Calculated properties

Calculations on WMoO6 (No. 31) (-1% biaxial strain in the (010) plane) with HSE06@PBE yield a computed smallest direct gap of 3.626 eV.
With RPBE, we obtain for CoZnTe2 (No. 164) (-0.75% uniaxial strain along [11-20]) a volume of 21 Å³/atom.
Calculations on NaCl-type silver fluoride (-0.5% biaxial strain in the (110) plane) with PBEsol yield a mean Fermi velocity of 2.143 10⁵ m/s, an energy relative to the unstrained cell of -0.080 meV/atom and a mean in-plane stress, positive in tension of 0.087 GPa.
With HSE06, we obtain for Ni2SeTe (No. 115) a computed band gap of 0.0 eV.
Calculations on AgIrCo2 (No. 123) with PET-OMat-S (machine-learned potential) yield a bulk modulus of 175 GPa.
With PBE, we obtain for La2FeCoSi2 (No. 115) (remark: doubtful: the average over energy may be far from the value at the Fermi level itself, and can even change the other way) a density of states within about 0.2 eV of the Fermi level of 0.490 states/eV per atom.
Calculations on CaTiO2F2 (No. 160) with SevenNet-0 (machine-learned potential) yield a lowest optical phonon at the zone centre (negative if imaginary) of 104.0 cm⁻¹.
With PBE, we obtain for Cd2ZnSe3 (I-4m2) (-3% biaxial strain in the (001) plane, other dimensions held) a hole mass (harmonic mean over directions) of 0.174 m_e, an energy relative to the unstrained cell of 18.42 meV/atom and a mean in-plane stress, positive in tension of -3.550 GPa.
Calculations on Ba2InTaO6 (barium indium tantalate) (No. 123) with PBE yield a volume of 15 Å³/atom.
Calculations on RhCo (P-6m2) with PBEsol yield a density of states within about 0.2 eV of the Fermi level of 1.069 states/eV per atom, a mean Fermi velocity of 3.644 10⁵ m/s, a spin polarisation near the Fermi level of -24.79 % and a largest spin moment on one atom of 2.012 μB.
With SCAN, we obtain for a sheet of InGaSeTe a computed smallest direct gap of 0.691 eV.
Calculations on Zr2CTl (P63/mmc) with r2SCAN yield an elastic constant C33 of 224.3 GPa, an elastic constant C44 of 66.68 GPa, a Poisson's ratio (Hill average) of 0.232, a longitudinal speed of sound in a polycrystal of 5.122 km/s, a transverse speed of sound in a polycrystal of 3.027 km/s and an elastic Debye temperature of 377.2 K.
With PBEsol, we obtain for Mn5Si3-type Y5Si3 (-1.5% uniaxial strain along [0001], other dimensions held) a density of states within about 0.4 eV of the Fermi level of 0.689 states/eV per atom, an energy relative to the unstrained cell of 2.241 meV/atom and a uniaxial stress, positive in tension of -1.998 GPa.
Calculations on Na3Ag2 (P4/mmm) (+1.5% shear strain between [100] and [001]) with PBE yield a density of states within about 0.2 eV of the Fermi level of 0.285 states/eV per atom.
Calculations on Zn2Al3 (No. 12) (+1% biaxial strain in the (100) plane) with MACE-MPA-0 (machine-learned potential) yield an energy relative to the unstrained cell of 0.507 meV/atom and a mean in-plane stress, positive in tension of 0.514 GPa.
With rev-vdW-DF2, we obtain for HfMoS4 (No. 12) a mean distance from the Mo site to its 6 nearest neighbours of 2.451 Å.
With PBEsol, we obtain for marcasite iron ditelluride an elastic Debye temperature of 374.4 K.
Calculations on Pt3CdO6 (No. 65) with r2SCAN yield a formation energy of -0.9 eV/atom.
With LDA, we obtain for 1T-tin disulfide a volume of 22 Å³/atom.
With PBEsol, we obtain for Cd3SSeTe (No. 156) a density of 5.529 g/cm³, a mean distance to the nearest neighbour of 2.623 Å, a lattice constant a of 4.330 Å, a lattice constant c of 21.30 Å and a mean distance from the Cd site to its 4 nearest neighbours of 2.660 Å.
Calculations on vacancy-ordered double perovskite cesium tellurium chloride with LDA yield a volume of 29 Å³/atom. Experimentally, it has a volume of 31.69 Å³/atom (diffraction).
With PBE+U, we obtain for Tl2CoVF7 (No. 74) a volume of 16 Å³/atom.
With GFN1-xTB (tight binding), we obtain for In2GaN3 (No. 164) (+1.5% biaxial strain in the (10-10) plane) an energy relative to the unstrained cell of 3.730 meV/atom and a mean in-plane stress, positive in tension of 2.991 GPa.
Calculations on Si5GeN8 (No. 6) (+1.5% uniaxial strain along [100]) with PBEsol yield a longest distance from N to its first shell of neighbours of 1.850 Å and a mean transverse strain of -0.407 %.
Calculations on Al3InN4 (No. 221) (-2% uniaxial strain along [110]) with LDA yield a lowest optical phonon at the zone centre (negative if imaginary) of 165.9 cm⁻¹.
With PBEsol, we obtain for NiAgAl2 (R3m) (-3% biaxial strain in the (0001) plane) (remark: doubtful) an energy relative to the unstrained cell of 19.98 meV/atom.
Calculations on ZnCdIn4Se8 (C2) (-1% uniaxial strain along [001]) with PBEsol yield a mean electron effective mass of 0.10 m_e.
With LDA, we obtain for Pb2AlNbO6 (Pmm2) (-1.5% biaxial strain in the (001) plane) a volume of 12 Å³/atom.
Calculations on wurtzite magnesium oxide (No. 186) (at 1.5 GPa) with PBEsol yield a lowest optical phonon at the zone centre (negative if imaginary) of 291.8 cm⁻¹, a mean electronic relative permittivity of 2.988, a long-wavelength refractive index (mean over directions) of 1.729 and a birefringence (extraordinary less ordinary index) of 0.003. Experimentally, MgO (Fm-3m) at ambient pressure has an electronic permittivity of 3 (square of refractive index). Experimentally, MgO (fcc, Fm-3m) at ambient pressure has a refractive index of 1.736 (at 589 nm).
With PET-OMat-S (machine-learned potential), we obtain for Mg2MoB6 (P6/mmm) a bulk modulus of 187 GPa.
Calculations on HgZnS2 (P-3m1) with LDA (remark: doubtful: it includes the strain energy of another functional's geometry) yield a formation energy of -0.4 eV/atom.
With PET-MAD-S 1.6 (machine-learned potential), we obtain for SbTiNbO6 (No. 2) (-1% biaxial strain in the (001) plane) an energy relative to the unstrained cell of 1.714 meV/atom and a mean in-plane stress, positive in tension of -2.243 GPa.